Computed values

r²SCAN+rVV10 run on triclinic NiSe2I2Br4 in P-1, no. 2 finished: net spin moment = 0.0 μB/atom
DFT-r2SCAN run on rhombohedral La3CoAl in R3, no. 146 finished: ρ = 5.90 g cm⁻³, signed distance to the hull of all other phases (positive above) = 146 meV per atom, crystal binding energy relative to isolated atoms = 4.11 eV atom⁻¹, DOS(EF) = 0.89 per eV per atom
DFT-PBE run on CrH2 in Fm-3m finished: volume = 6 Å³ per atom
the learned potential PET-OMATPES, at its own relaxed structure and not DFT's run on orthorhombic Ti2Cr in Immm, no. 71 finished: MLIP-relaxed volume = 16.28 Å³ per atom, formation energy ΔEf with structures relaxed and evaluated by a machine-learned interatomic potential = 0.091 eV atom⁻¹, MLIP energy above competing phases (MLIP-relaxed structures) = 91 meV per atom
DFT-r2SCAN run on monoclinic Li2CO3 in Cm, no. 8 finished: E_f = -2.0 eV atom⁻¹; vs experiment: Li2CO3 (C2/c): formation enthalpy = -1200 kJ/mol (thermochemical compilation)
DFT-r2SCAN run on trigonal Li7In3O8 in P-3m1, no. 164 finished: volume = 10 Å³ per atom
DFT-r2SCAN run on K2Pd3O6 in P-1 finished: ρ = 5.23 g cm⁻³, signed distance to the hull of all other phases (positive above) = 67 meV per atom, crystal binding energy relative to isolated atoms = 3.68 eV atom⁻¹
PBEsol+DMFT at 600 K run on YNiO3 in P21/c, double counting: following, kelvin: 600 finished: share of the density of states projected onto magnetic ions at the poorer edge of that gap = 9 %
DFT-r2SCAN run on monoclinic MgTi2O2(AsO4)2 in P2_1/c, no. 14 finished: calculated minimum vertical gap between the valence and conduction bands = 3.82 eV
DFT-HSE06 run on weberite-type Na2ZnAlF7 finished: calculated minimum vertical gap between the valence and conduction bands = 7.37 eV
an independent-particle absorption spectrum (r²SCAN, shifted to G0W0's gap) run on orthorhombic Rb2ZrO3 in Cmc2_1, no. 36, gap: G0W0, wavelength: 589, thickness: 500 finished: refractive index at 589 nm = 1.74, refractive-index anisotropy at 589 nm = 0.055
r²SCAN+D4 run on orthorhombic LiOH·H2O in Cmc2_1, no. 36 finished: volume = 7 Å³ per atom; vs experiment: LiH3O2 (C2/m): volume = 7.59 Å³/atom (diffraction)
DFT-PBE run on rhombohedral NaNbO3 in R3c, no. 161 finished: net spin moment = 0.0 μB/atom
DFT-r2SCAN run on hexagonal Ba2Zn3Sn in P6/mmm, no. 191 finished: E_f = -0.4 eV atom⁻¹
DFT-r2SCAN run on perovskite MnVO3 finished: ferromagnetic stabilization energy at fixed geometry = -2.2 meV per magnetic atom, shift in FM stabilisation energy relative to antiparallel order for each 1% of volume expansion = 0.66 meV per magnetic atom, (V_↑↑ − V_↑↓)/V_↑↓ = 0.24 %, ratio of magnetic moment magnitudes, parallel to antiparallel spin order = 1.03
DFT-r2SCAN run on tetragonal Ti3Ni4Sb4 in I-42m, no. 121 finished: net spin moment = 0.0 μB/atom